| crystal | space group | theory | E_f [eV/atom] | experiment |
|---|---|---|---|---|
| CaAl2Si2O7(OH)2·H2O | Cmcm | r²SCAN0 | -2.62 | formation enthalpy -4859 kJ/mol for CaAl2Si2O7(OH)2(H2O) (lawsonite, 298 K) |
| monoclinic HfO2 | P21/c | DFT (PBE) | -3.48 | formation enthalpy -1140 kJ/mol, or -3.93 eV/atom (monoclinic, 298 K) |
| ε-Cu3Sn | Cmcm | B3LYP | 0.06 | Cu3Sn (phase not stated): formation enthalpy -30.1 kJ/mol |
| cubic perovskite strontium titanate | - | DFT (PBEsol) | -3.26 | formation enthalpy -1670.7 kJ/mol (cubic, 298 K) |
| antifluorite sodium selenide | - | revPBE+D3 | -1.11 | formation enthalpy -343 kJ/mol (cubic, 298 K) |
| lanthanum calcium oxyborate | Cm | PBE+D3 | -3.05 | - |
| Bi6Cu3S10I | Pnma | DFT (PBE) | -0.31 | - |
| calcium iridate | Cmcm | revPBE | -1.51 | - |
| delta-AuSn | P63/mmc | r²SCAN, corrected for spin-orbit coupling | -0.14 | formation enthalpy -30.5 kJ/mol (at 273 K, by metal solution calorimetry) |
| antifluorite rubidium oxide | Fm-3m | PBE0 | -0.88 | formation enthalpy -339 kJ/mol (298 K) |
| skutterudite iridium triarsenide | - | r²SCAN+D4 | -0.51 | - |
| Cr2GaC | P63/mmc | PBE+D3 | -0.17 | - |
| alpha-CoI2 | P-3m1 | DFT (r2SCAN) | -0.26 | formation enthalpy -88.7 kJ/mol, or -0.306 eV/atom (298 K) |
| A15 triniobium aluminide | - | RPBE | -0.19 | formation enthalpy -77 kJ/mol (powder, 298 K, Knudsen effusion vapour pressure) |
| Cs2ZnSn3Se8 | P212121 | MS2 | -0.71 | - |
| tetragonal rubidium dihydrogen phosphate | - | MS2 | -1.81 | formation enthalpy -1562.9 kJ/mol (298 K) |